## AuIn2 [No. 225], -2% [110] uniaxial strain
PBE results
average volume per atom: 24.8 A^3/atom
measured: unstrained AuIn2 (Fm-3m): volume = 22.91 Å³/atom (diffraction)

## B2 RhAl, 1.5 GPa
PBEsol results
lattice parameter along the a axis: 2.965 angstrom
crystallographic density Dx: 8.275 g/cc
average nearest-neighbor distance: 2.568 angstrom
min. Al–1NN distance: 2.568 angstrom
maximum distance from Al to its first-shell neighbors: 2.568 angstrom
volumetric strain: -0.684 %
measured: RhAl (CsCl type, Pm-3m) at ambient pressure: a = 2.99 Å; RhAl (Pm-3m) at ambient pressure: density = 8.1 g/cm³ (X-ray)